Computed values

1. Al2C (space group P6_3/mmc): HSE calculated E_g (direct) 1.16 eV, bandgap calculated with spin–orbit coupling (SOC) 0.39 eV
2. C2H9N4NaO3S (space group P-1): HSE calculated E_g (direct) 4.64 eV, bandgap calculated with spin–orbit coupling (SOC) 4.61 eV
3. K2AgAlH6 (space group I4/mmm): HSE calculated E_g (direct) 2.23 eV, bandgap calculated with spin–orbit coupling (SOC) 1.33 eV
4. RbKOsF6 (space group P312): HSE calculated E_g (direct) 2.29 eV
5. Cs2NaFe(CN)6 (space group P21/c): HSE calculated E_g (direct) 3.11 eV
6. ThMgAsN (space group R-3m): HSE calculated E_g (direct) 2.15 eV, bandgap calculated with spin–orbit coupling (SOC) 1.91 eV, calculated minimum direct band gap with spin-orbit coupling 2.05 eV
7. Ag2PbPdCl8 (space group P2/m): HSE calculated E_g (direct) 0.73 eV, bandgap calculated with spin–orbit coupling (SOC) 0.37 eV, calculated minimum direct band gap with spin-orbit coupling 0.74 eV
8. BiInGeO5 (space group C2/c): HSE calculated E_g (direct) 4.02 eV, bandgap calculated with spin–orbit coupling (SOC) 3.59 eV, calculated minimum direct band gap with spin-orbit coupling 3.60 eV
9. Fe2Se3S (space group Pm): HSE calculated E_g (direct) 1.99 eV, bandgap calculated with spin–orbit coupling (SOC) 1.60 eV
10. RbNa2TaSe4 (space group I-42m): r²SCAN+rVV10 calculated E_g (direct) 2.34 eV, bandgap calculated with spin–orbit coupling (SOC) 2.27 eV
11. Cs2Bi2PaTe6 (space group C2/m): HSE calculated E_g (direct) 2.31 eV
12. RbTl2Sn2Cl7 (space group Imm2): HSE calculated E_g (direct) 2.89 eV, bandgap calculated with spin–orbit coupling (SOC) 2.68 eV, calculated minimum direct band gap with spin-orbit coupling 2.72 eV
13. Be2PN3 (space group Cmc21): GW (G0W0 from r²SCAN) calculated E_g (direct) 7.33 eV, spectral weight of the quasiparticle peak at the VBM 0.81, CBM quasiparticle weight Z 0.85
14. SrAg2Se2 (space group R-3m): HSE calculated E_g (direct) 0.82 eV, bandgap calculated with spin–orbit coupling (SOC) 0.77 eV
15. HgPtTeO6 (space group P-31c): r²SCAN calculated E_g (direct) 1.25 eV, bandgap calculated with spin–orbit coupling (SOC) 1.04 eV
16. Sc2V2O7 (space group C2/m): HSE calculated E_g (direct) 1.53 eV
17. K2BaTa2O7 (space group I4/mmm): HSE calculated E_g (direct) 3.93 eV, bandgap calculated with spin–orbit coupling (SOC) 3.57 eV, calculated minimum direct band gap with spin-orbit coupling 3.85 eV
18. C9H20Cl2O4Ti (space group P-1): HSE calculated E_g (direct) 4.18 eV, bandgap calculated with spin–orbit coupling (SOC) 4.18 eV
19. Sn2ClF3 (space group P21/m): HSE calculated E_g (direct) 3.97 eV, bandgap calculated with spin–orbit coupling (SOC) 3.94 eV, calculated minimum direct band gap with spin-orbit coupling 3.95 eV
20. TbErNCl3 (space group C2/m): HSE (remark: 4f levels left out) calculated E_g (direct) 3.85 eV
21. K2NbBr4Cl2 (space group C2/m): HSE calculated E_g (direct) 1.65 eV
22. CsTlZnBr4 (space group P2_1/m): HSE calculated E_g (direct) 4.52 eV, bandgap calculated with spin–orbit coupling (SOC) 4.09 eV, calculated minimum direct band gap with spin-orbit coupling 4.16 eV
23. Cm5Ru2O12 (space group C2/m): HSE calculated E_g (direct) 1.71 eV
24. Cu3Mg(OH)6Cl2 (space group R-3m): r²SCAN calculated E_g (direct) 1.48 eV
25. InAl2As3 (space group Cc): HSE calculated E_g (direct) 2.04 eV, bandgap calculated with spin–orbit coupling (SOC) 1.95 eV
26. Rb3Mg2US6 (space group C2/m): HSE calculated E_g (direct) 2.94 eV
27. Sr2YTaO6 (strontium yttrium tantalate) (space group P2_1/c): HSE calculated E_g (direct) 5.53 eV, bandgap calculated with spin–orbit coupling (SOC) 5.46 eV, calculated minimum direct band gap with spin-orbit coupling 5.50 eV [measured: optical gap = 4.7 eV (at room temperature, from the onset of optical absorption)]
28. C12H32Br2NiO4S6 (space group P-1): HSE calculated E_g (direct) 3.58 eV
29. C10H10CdCl2N2 (space group P2_1/c): HSE calculated E_g (direct) 4.94 eV, bandgap calculated with spin–orbit coupling (SOC) 4.65 eV
30. AgBiNiF6 (space group P-31c): r²SCAN+U calculated E_g (direct) 3.22 eV, bandgap calculated with spin–orbit coupling (SOC) 2.71 eV
31. BaSb (space group P-6m2): HSE calculated E_g (direct) 1.45 eV, bandgap calculated with spin–orbit coupling (SOC) 0.45 eV, calculated minimum direct band gap with spin-orbit coupling 1.27 eV
32. Cs2HI (space group R-3m): HSE calculated E_g (direct) 4.03 eV, bandgap calculated with spin–orbit coupling (SOC) 3.95 eV, calculated minimum direct band gap with spin-orbit coupling 3.99 eV